DFT results

Q: What does DFT (PBE) give for orthorhombic ReLi$_2$N$_3$ [Cmc2$_1$]?
A: The calculated E$_g$^dir is 2.07 eV.

Task: estimate the hybrid DFT (HSE06) result for tetragonal Bi$_5$Ca$_4$Li$_4$Na$_3$ [I$\bar{4}$].
Answer: calculated E$_{gap}$ 1.54 eV

Task: estimate the r2SCAN+rVV10 result for tetragonal In$_2$AuCuTe$_4$ [P$\bar{4}$2m].
Answer: ρ 6.58 g/cm3, decomposition energy ΔE$_d$ (compound minus competing phases) 11 meV per atom and crystal binding energy relative to isolated atoms 3.21 eV per atom

Q: What does r2SCAN+U give for cubic VFeO$_4$ [P$\bar{4}$3m]?
A: The calculated E$_g$^dir is 2.43 eV.
Measurements on VFeO4 (P-1) find an optical gap of 2.1 eV.

Q: What does DFT (r2SCAN) give for trigonal Co$_5$Y [P$\bar{3}$m1]?
A: The ρ is 7.32 g/cm3, the crystal binding energy relative to isolated atoms is 4.59 eV per atom and the D(E$_F$) is 0.661 per eV per atom.
In the lab, Co5Y (hexagonal, P6/mmm) shows a density of 7.69 g/cm³.

Task: estimate the r2SCAN+rVV10 result for orthorhombic perovskite HgKF$_3$.
Answer: net spin moment 0.00 μB per atom

Q: What does PBE+MBD give for orthorhombic AsCl$_3$ [P2$_1$2$_1$2$_1$] (scheme: MBD, parts: molecules)?
A: The volume calculated with PBE plus many-body dispersion (MBD) is 31.17 A^3/atom and the lattice energy from PBE with many-body dispersion is 40.4 kJ/mol.

Task: estimate the DFT (r2SCAN) result for LiBeAs [P4/nmm].
Answer: net spin moment 0.00 μB per atom

Q: What does r2SCAN+rVV10 give for monoclinic TmNdS$_3$ [P2$_1$/m]?
A: The K$_0$ is 87 GPa.

Q: What does DFT (r2SCAN) give for orthorhombic CoCrB [Pnma]?
A: The net spin moment is 0.00 μB per atom.

Task: estimate the hybrid DFT (HSE06) result for B1 RbH.
Answer: enthalpy of formation -0.18 eV per atom
In the lab, RbH (Fm-3m) shows a formation enthalpy of -12 kcal/mol (rock-salt, 298 K).

Q: What does r2SCAN+rVV10 give for tetragonal In$_2$LiPS$_2$ [I$\bar{4}$m2]?
A: The enthalpy of formation is -0.85 eV per atom.

Task: estimate the hybrid DFT (HSE06) result for monoclinic NbTbO$_4$ [P2/c] (remark: 4f levels left out).
Answer: calculated E$_g$^dir 5.28 eV

Q: What does hybrid DFT (HSE06) give for monoclinic ordered CoI$_{1.5}$Cl$_{0.5}$ [C2]?
A: The net spin moment is 0.00 μB per atom.

Task: estimate the hybrid DFT (HSE06) result for La2ScCl9 [P63].
Answer: calculated E$_g$^dir 5.54 eV and ρ 2.89 g/cm3

Task: estimate the DFT (r2SCAN) result for tetragonal Ru$_2$LaAsP [P4/nmm].
Answer: K$_0$ 118 GPa

Q: What does DFT (r2SCAN) give for monoclinic PdBa$_8$Te$_5$O$_{24}$ [C2/m]?
A: The ρ is 6.39 g/cm3, the decomposition energy ΔE$_d$ (compound minus competing phases) is 36 meV per atom, the crystal binding energy relative to isolated atoms is 4.70 eV per atom and the D(E$_F$) is 0.01 per eV per atom.

Task: estimate the DFT (r2SCAN) result for hexagonal Y$_2$CI [P6$_3$/mmc].
Answer: ρ 5.79 g/cm3, decomposition energy ΔE$_d$ (compound minus competing phases) -35 meV per atom, crystal binding energy relative to isolated atoms 5.21 eV per atom and D(E$_F$) 0.57 per eV per atom

Task: estimate the r2SCAN+U result for kutnohorite CaMnC$_2$O$_6$.
Answer: ρ 3.18 g/cm3 and decomposition energy ΔE$_d$ (compound minus competing phases) -1 meV per atom
In experiments on it, the density is 3.12 g/cm³ (kutnohorite).

Q: What does DFT (r2SCAN) give for Sr2AsF [Pmmn]?
A: The enthalpy of formation is -2.40 eV per atom.

Task: estimate the DFT (r2SCAN) result for Cs2GdGaO4 [P21].
Answer: enthalpy of formation -2.37 eV per atom

Q: What does hybrid DFT (HSE06) give for tetragonal AgKSe [P4/nmm]?
A: The calculated E$_g$^dir is 1.39 eV.

Task: estimate the DFT (r2SCAN) result for NbVW2 [Immm].
Answer: calculated E$_{gap}$ 0.00 eV

Task: estimate the the learned potential PET-OMat, at its own relaxed structure and not DFT's result for orthorhombic ScHoO$_3$ [Cmcm].
Answer: equilibrium volume predicted by a machine-learned interatomic potential 12.04 A^3/atom, E$_f$ (MLIP energies, MLIP-relaxed geometries) -3.513 eV per atom and ML-potential decomposition energy (negative if stable, all structures relaxed with the same potential) 72 meV per atom
As measured, ScHoO3 (Pnma) has a volume of 12.26 Å³/atom (diffraction).